First-principles data

When a sheet of In2SbAsSe3Te3 (on the lattice of Ga2SbAsSe3Te3) is calculated with PBEsol (remark: doubtful), the electron affinity (EA) is 4.9 eV.

We ran PBEsol on TaCu (P4/mmm) and found that its average volume per atom is 15 Å³/atom.

We ran SCAN on Ni2Ti2N3F3 (No. 146) (remark: doubtful: it includes the strain energy of another functional's geometry) and found that its formation energy from the elements is -1.7 eV per atom.

When Ge4S2SeTe (No. 119) (at 2 GPa) is calculated with PBE, the volume change is -3.206 %.

When GdYBi2 (No. 166) is calculated with PBE (remark: doubtful: the average over energy may be far from the value at the Fermi level itself, and can even change the other way), the mean density of states in a window of roughly ±0.2 eV centred on E_F is 0.227 states/eV per atom, the mean Fermi speed is 3.680 10⁵ m/s and the spin polarization P close to the Fermi level is -27.21 %.

We ran PBE on ScIn3N4 (No. 8) and found that its formation energy from the elements is -0.5 eV per atom.

When Pt2Ni2GeSi3 (No. 6) (uniaxial [001] strain of +2.4%) is calculated with PBE, the average volume per atom is 14 Å³/atom.

When FeTaP2Br2 (P-6m2) is calculated with PBE+D3(BJ), the mean density of states in a window of roughly ±0.2 eV centred on E_F is 0.531 states/eV per atom.

When LaTeCl (No. 129) (uniaxial [110] strain of -1.2%) is calculated with SCAN, the average volume per atom is 28 Å³/atom.

When Sr2TiO4 (I4/mmm) at ambient pressure is measured, the volume is 13.58 Å³/atom (diffraction). When Ruddlesden-Popper strontium orthotitanate (at 6 GPa) is calculated with WC, the average volume per atom is 13 Å³/atom.

When WReS4 (P-3m1) is calculated with LDA (remark: doubtful), the mean density of states in a window of roughly ±0.4 eV centred on E_F is 0.449 states/eV per atom.

We ran PBEsol on hafnium germanate (HfGeO4) (No. 7) (remark: doubtful) and found that its hole eff. mass (directional harmonic avg.) is 3.140 m0.

When SnGeSiO6 (No. 3) is calculated with PBEsol, the calculated smallest valence-to-conduction band gap at the same k-point is 2.920 eV.

When MoGeSi (No. 107) is calculated with PBEsol, the lattice constant a is 3.246 Å, the c-axis length is 8.008 Å, the calculated density is 7.742 g/cc, the avg. NN distance r_NN is 2.617 Å, the min. Ge–1NN distance is 2.614 Å and the maximum distance from Ge to its first-shell neighbors is 2.683 Å.

Experiment gives BiI (C2/m) a formation enthalpy of -13.33 kcal/mol, or -0.289 eV/atom (298 K). When bismuth monoiodide (BiI) (No. 225) is calculated with r²SCAN+D3(BJ), the formation energy from the elements is 0.2 eV per atom.

We ran r²SCAN on RbAgF3 (No. 221) (uniaxial [111] strain of -0.5%) and found that its mean density of states in a window of roughly ±0.2 eV centred on E_F is 0.282 states/eV per atom, its E_strain is 0.057 meV atom⁻¹ and its stress along the uniaxial loading direction (positive for tension) is -0.230 GPa.

We ran PBEsol on Mo2Ni (No. 225) and found that its mean density of states in a window of roughly ±0.2 eV centred on E_F is 1.256 states/eV per atom.

We ran rigid-ion Morse (force field) on MgZn3O4 (Cm) (+0.5% uniaxial strain along [001]) and found that its E_strain is 0.090 meV atom⁻¹ and its stress along the uniaxial loading direction (positive for tension) is 0.491 GPa.

When germanium (Ge) (No. 96) (uniaxial [110] strain of -0.75%) is calculated with PBE (remark: doubtful: the k-points may have missed a band edge, or a crossing of bands), the calculated energy band gap is 0.3 eV.

We ran PBE on SnGe3C4 (No. 6) and found that its average volume per atom is 14 Å³/atom.

We ran r²SCAN on Ta2Nb2AsP3 (No. 5) (uniaxial [100] strain of +1%) and found that its lattice constant a is 4.801 Å, its b lattice parameter is 11.45 Å, its c-axis length is 4.753 Å, its calculated density is 9.098 g/cc, its avg. NN distance r_NN is 2.540 Å and its min. P–1NN distance is 2.527 Å.

We ran PBEsol on Pt3Cd3Ge2 (No. 25) (constrained to the Pt3Cd3In2 lattice) and found that its avg. NN distance r_NN is 2.784 Å and its avg. NN distance at the Ge site (12 neighbors) is 2.957 Å.

We ran PW91 on B2 NiMn (No. 221) (-4.5% [111] uniaxial strain, lateral dimensions fixed) and found that its mean density of states in a window of roughly ±0.2 eV centred on E_F is 0.804 states/eV per atom, its mean Fermi speed is 3.321 10⁵ m/s, its spin polarization P close to the Fermi level is -59.29 % and its largest local magnetic moment (spin contribution) is 3.297 μB.

When Cu6TaVSe8 (No. 115) is calculated with PBEsol, the lattice constant a is 7.861 Å, the c-axis length is 5.560 Å, the calculated density is 6.016 g/cc, the avg. NN distance r_NN is 2.388 Å, the min. Cu–1NN distance is 2.377 Å and the maximum distance from Cu to its first-shell neighbors is 2.431 Å.